Simulation summary

r2SCAN+rVV10 gives Cu3HfTe3I (#160) a ΔHf of -0.4 eV per atom.

r2SCAN predicts that GdPt4Hg (F-43m) has a ΔHf of -0.8 eV per atom.

PBE gives KLiHfF6 (#131) a ΔHf of -3.4 eV per atom.

r2SCAN gives RbBiSi2O6 (#5) a ΔHf of -2.4 eV per atom.

r2SCAN+rVV10 predicts that silver orthothioantimonite (#173) has a ΔHf of -0.1 eV per atom. Experimentally, Ag3SbS3 (R3c) has a formation enthalpy of -141 kJ/mol (powder, 298 K, EMF with solid electrolyte).

r2SCAN gives Ni2In (P63/mmc) a ΔHf of 0.0 eV per atom.

r2SCAN gives Pd3Sb (#139) a ΔHf of -0.4 eV per atom.

HSE06 gives BaHg2O2Cl2 (#65) a ΔHf of -1.3 eV per atom.